| crystal | space group | system | functional | remark | result | measured |
|---|---|---|---|---|---|---|
| GeHfSiV | Pmm2, no. 25 | - | DFT (PBE) | - | average DOS within approximately ±0.2 eV of the Fermi level 0.686 states/eV per atom | - |
| VPtSe4 | C2/m | -2.4% biaxial strain in the (100) plane | PBE+D3(BJ) | - | average DOS within approximately ±0.2 eV of the Fermi level 0.411 states/eV per atom; spin polarization near the Fermi level 57.07 %; largest atomic spin magnetic moment 1.224 μ_B; ΔE vs. the undeformed cell 9.491 meV/atom; average of the two in-plane principal stresses (tension taken as positive) -3.037 GPa | - |
| iron monoboride | Pnma, no. 62 | - | DFT (PBEsol) | - | average DOS within approximately ±0.2 eV of the Fermi level 0.792 states/eV per atom; spin polarization near the Fermi level -77.55 %; largest atomic spin magnetic moment 1.161 μ_B | ordered moment = 1.1 μB (for Fe, 4 K, magnetisation) |
| Ge5PbSi4 | Imm2, no. 44 | - | DFT (PBEsol) | doubtful | average DOS within approximately ±0.2 eV of the Fermi level 0.054 states/eV per atom | - |
| AgCuLiSe2 | C2/m, no. 12 | - | DFT-LDA | - | average DOS within approximately ±0.2 eV of the Fermi level 0.318 states/eV per atom | - |
| GaInTe2 | R-3m, no. 166 | - | SCAN | - | average DOS within approximately ±0.2 eV of the Fermi level 0.405 states/eV per atom; avg. Fermi velocity vF 9.484 10⁵ m/s | - |
| AlMg6NZn2 | P4/mmm, no. 123 | - | DFT (PBE) | doubtful | average DOS within approximately ±0.2 eV of the Fermi level 0.460 states/eV per atom | - |
| Mn2Ni3Pt3 | P4mm, no. 99 | - | vdW-DF-C09 | - | average DOS within approximately ±0.2 eV of the Fermi level 1.022 states/eV per atom; spin polarization near the Fermi level 17.15 %; largest atomic spin magnetic moment 3.536 μ_B | - |
| fluorite-type CoSi2 | Fm-3m | at 12 GPa | SCAN | - | average DOS within approximately ±0.2 eV of the Fermi level 0.300 states/eV per atom; avg. Fermi velocity vF 8.301 10⁵ m/s | - |
| AsNb2P3Ta2 | Pmm2, no. 25 | - | DFT (PBE) | doubtful: the k-mesh, or the interpolation on it, may be too coarse | average DOS within approximately ±0.2 eV of the Fermi level 0.122 states/eV per atom | - |
| PdFe | Pm-3m | - | DFT (PBEsol) | not the ground state | average DOS within approximately ±0.2 eV of the Fermi level 1.466 states/eV per atom; avg. Fermi velocity vF 2.766 10⁵ m/s; spin polarization near the Fermi level -83.61 %; C11 124.9 GPa; C12 212.4 GPa; C44 85.02 GPa | - |
| Co3Fe | Pm-3m, no. 221 | - | optB88-vdW | - | average DOS within approximately ±0.2 eV of the Fermi level 1.082 states/eV per atom; spin polarization near the Fermi level -64.52 %; largest atomic spin magnetic moment 2.610 μ_B | - |